Calculated properties

[r2SCAN] Cu3Ag4 (space group I4/mmm): unscreened plasma energy of free electrons = 8.57 eV, least unscreened plasma energy over polarisations = 8.06 eV, plasmonic quality −ε1/ε2 at 633 nm = 4.5, sunlight absorbed by an opaque piece = 15 %, daylight through a 10 nm film = 52 %, width of hyperbolic range = 0.00 eV
[r2SCAN] monoclinic Sr₂CdUO₆ (space group P2₁/c): hole mass (along b) = 1.1 m_e, hole mass (at 7° from a) = 1.8 m_e, hole mass (at 7° from the normal to the ab plane) = 3.0 m_e
[r2SCAN] monoclinic BaLaAu₂ (space group P2₁/m): mean Bader basin volume (Ba) = 28.1 Å³, mean Bader basin volume (La) = 25.1 Å³, mean Bader basin volume (Au) = 33.6 Å³
[r2SCAN] triclinic Ta₂Nb₅Pd₂ (space group P1̄): quadrupole coupling size (Pd) = 41.7 MHz, highest NQR line (Pd) = 11.6 MHz
[r2SCAN] Y5Cu2Zn (space group I4/mcm): magnetic moment = 0.08 μB per atom
[r2SCAN] tetragonal Sr₂Pt₃Zn₄Sn (space group P4̄m2): resistivity times mean free path along worst axis = 46.9 ×10⁻¹⁶ Ω m²
[r2SCAN] BaMgZnGa (space group R3m): magnetisation = 0.054 T, spin polarisation at Fermi level = -12 %
[r2SCAN] HfMn2Ge2 (space group I4/mmm): volume = 15.4 Å³ per atom
[r2SCAN] orthorhombic Pt₂Zn₃ (space group Fdd2): permittivity at 633 nm (ε1) = -3.7, permittivity at 633 nm (ε2) = 16
[r²SCAN+U] tetragonal CaCuPdF₆ (space group P4₂nm): nearest neighbours (Cu–F) = 1.93 Å, nearest neighbours (Pd–F) = 2.13 Å, nearest neighbours (Ca–F) = 2.20 Å
[r2SCAN] hexagonal Ba(ClO₄)₂·3H₂O (space group P6₃/m): volume = 11.0 Å³ per atom; vs measured: volume 11.07 Å³/atom (diffraction)
[r²SCAN+rVV10] tetragonal Li₃Ba₂MgBi₄ (space group P4̄m2): volume = 28.5 Å³ per atom
[r²SCAN+U] Ag2NiAlF7 (space group Imma): electron mass (along a) = 0.55 m_e, electron mass (along b) = 0.57 m_e, electron mass (along c) = 0.59 m_e
[r2SCAN] tetragonal ZrCo₃Al₂ (space group P4/mmm): interband ε2 (0.5 eV) = 47, interband ε2 (0.75 eV) = 30, interband ε2 (1 eV) = 23, interband ε2 (1.25 eV) = 24, interband ε2 (1.5 eV) = 23, interband ε2 (2 eV) = 20
[r2SCAN] HfGa2Al (space group I4/mmm): mean interband ε2 from 800 to 2500 nm = 15
[r2SCAN] rhombohedral Rh₂Se₃ (space group R3̄c): absorption of a small sphere in water (400 to 700 nm) = 10 μm²/μm³, absorption of a small sphere in water (700 to 1350 nm) = 3.0 μm²/μm³
[r2SCAN] orthorhombic LaMgPdZn₂ (space group Imm2): permittivity at 633 nm (ε1) = -7.3, permittivity at 633 nm (ε2) = 15
[r²SCAN+rVV10] monoclinic BaLa₅P₆ (space group C2/m): electrons per atom (filled shells, Ba 5p) = 6.0, band centre from the Fermi level (filled shells, Ba 5p) = -12.03 eV, electrons per atom (filled shells, La 5d) = 1.9, electrons per atom (filled shells, La 4f) = 0.2, band centre from the Fermi level (filled shells, La 4f) = -0.72 eV, electrons per atom (filled shells, P 3p) = 4.0
[r²SCAN shifted to the HSE06 gap+SOC] AgBiSe2 (space group P-3m1): refractive index at long wavelengths = 4.57, electronic permittivity = 20.9, refractive index at 589 nm = 3.91, birefringence at long wavelengths = 0.086, birefringence at 589 nm = 1.014, onset of direct absorption at 1 per μm = 1.05 eV
[r2SCAN] monoclinic LaHfNbN₃ (space group P2₁/m): absorption of a small sphere in water (400 to 700 nm) = 13 μm²/μm³, absorption of a small sphere in water (700 to 1350 nm) = 7.5 μm²/μm³
[r2SCAN] monoclinic Hf₃Ni₃PdAs₄ (space group Pm): volume = 16.4 Å³ per atom
[r2SCAN] monoclinic Pb₂CuPuO₈ (space group C2/m): hole mass (along b) = 1.6 m_e, hole mass (at 9° from a) = 2.7 m_e, hole mass (at 9° from the normal to the ab plane) = 9.4 m_e
[r²SCAN+rVV10 shifted to the HSE06 gap] C14H18Cl2N2O2 (space group P-1): onset of direct absorption at 1 per μm = 4.49 eV, calculated onset above band gap = 0.19 eV, onset of direct absorption at 10 per μm = 4.50 eV, direct absorption at 589 nm = 0.00 per μm, efficiency of an ideal solar cell 0.5 μm thick by direct absorption = 0.0 %
[r2SCAN] CsOCN (space group Ima2): volume = 21.4 Å³ per atom
[r2SCAN] orthorhombic Zr₃Cr₂Ga₆ (space group Pmmn): elastic constant (C11) = 210 GPa, elastic constant (C12) = 61.0 GPa, elastic constant (C13) = 49.1 GPa, elastic constant (C22) = 201 GPa, elastic constant (C23) = 61.4 GPa, elastic constant (C33) = 213 GPa
[r²SCAN+rVV10] rhombohedral K₃Ce₃GeS₈ (space group R3̄m): spin polarisation of current = 99 %
[r²SCAN+rVV10] Rb5As2I2 (space group Cmce): electrons per atom (filled shells, Rb 4p) = 6.0, band centre from the Fermi level (filled shells, Rb 4p) = -12.48 eV, electrons per atom (filled shells, As 4s) = 1.8, band centre from the Fermi level (filled shells, As 4s) = -9.82 eV, electrons per atom (filled shells, As 4p) = 4.1, band centre from the Fermi level (filled shells, As 4p) = -1.77 eV
[r2SCAN] monoclinic Pd₈BiTe₂ (space group C2/m): field gradient Vzz (Bi) = 13.2 ×10²¹ V/m², field gradient's asymmetry (Bi) = 0.53, quadrupole coupling size (Bi) = 135 MHz, highest NQR line (Bi) = 21.9 MHz, field gradient Vzz (Te) = -6.55 ×10²¹ V/m², field gradient's asymmetry (Te) = 0.05
[r2SCAN] tetragonal Hf₃MnRu₄ (space group P4/mmm): mean Bader basin volume (Hf) = 12.6 Å³, mean Bader basin volume (Mn) = 11.4 Å³, mean Bader basin volume (Ru) = 20.0 Å³
[r2SCAN] monoclinic Na₂MnV₂S₆ (space group C2/m): quadrupole coupling size (Mn) = 23.0 MHz, highest NQR line (Mn) = 6.51 MHz, field gradient Vzz (V) = 0.77 ×10²¹ V/m², field gradient's asymmetry (V) = 0.86, quadrupole coupling size (V) = 0.970 MHz, highest NQR line (V) = 0.191 MHz
[r2SCAN] hexagonal CaGaSi (space group P6̄m2): quadrupole coupling size (Ga) = 7.16 MHz, highest NQR line (Ga) = 3.58 MHz, field gradient Vzz (Si) = -1.20 ×10²¹ V/m², field gradient's asymmetry (Si) = 0.00
[r²SCAN+rVV10] tetragonal Sr₄AsP₂ (space group I4̄2d): field gradient Vzz (Sr) = -2.74 ×10²¹ V/m², field gradient's asymmetry (Sr) = 0.29, quadrupole coupling size (Sr) = 20.2 MHz, highest NQR line (Sr) = 3.35 MHz, field gradient Vzz (As) = 3.50 ×10²¹ V/m², field gradient's asymmetry (As) = 0.00